When CaLa2CoO6 (R-3) is calculated with r²SCAN, the volume is 12.8 Å³ per atom.

We ran r2SCAN+rVV10 on scheelite LuVO₄ and found that its volume is 11.2 Å³ per atom. As measured, LuVO4 (I41/amd) has a volume of 12.80 Å³/atom (298 K, diffraction).

We ran r²SCAN on MgB12 (Fm-3m) and found that its volume is 7.9 Å³ per atom.

When BaLa3Te4 (R-3m) is calculated with r2SCAN+rVV10, the volume is 35.7 Å³ per atom.

When Ba(VO)₂(AsO₄)₂ (Cc, monoclinic) is calculated with r2SCAN+U, the volume is 13.1 Å³ per atom.

We ran r²SCAN on ScRuZn₂ (I4/mmm, tetragonal) and found that its volume is 14.9 Å³ per atom.

When Hf₂Ru₃Sb₂ (R3m, rhombohedral) is calculated with r2SCAN+rVV10, the volume is 17.9 Å³ per atom.

We ran r²SCAN on CdAlBiTe (Pmn2₁, orthorhombic) and found that its volume is 33.5 Å³ per atom.

We ran r²SCAN on TlGaTe₂ (I4/mcm, tetragonal) (spin-paired calculation) and found that its volume is 31.1 Å³ per atom. Experiment gives TlGaTe2 (I4/mcm) a volume of 30.48 Å³/atom (diffraction).

When Zr₃Al (P6₃/mmc, hexagonal) is calculated with r²SCAN, the volume is 21.1 Å³ per atom. As measured, Zr3Al (Pm-3m) has a volume of 21.18 Å³/atom (diffraction).

We ran r2SCAN+rVV10 on Cd₁₁Zn₄NbTe₁₆ (Fmm2, orthorhombic) and found that its volume is 32.8 Å³ per atom.

When NbNiTe₅ (Cmcm, orthorhombic) is calculated with r2SCAN+rVV10, the volume is 26.6 Å³ per atom.

We ran PBEsol on Ni12Pt2Si7 (P-6) and found that its volume is 11.2 Å³ per atom.

We ran r²SCAN on ordered Ba₀.₅Sr₀.₅La₄Si₃O₁₃ (P3, trigonal) and found that its volume is 14.3 Å³ per atom.

We ran r²SCAN on Sc₆SbS₅ (C2/m, monoclinic) and found that its volume is 19.0 Å³ per atom.

We ran r²SCAN on pyrite-type AuSb₂ and found that its volume is 25.4 Å³ per atom. As measured, it has a volume of 24.60 Å³/atom (diffraction).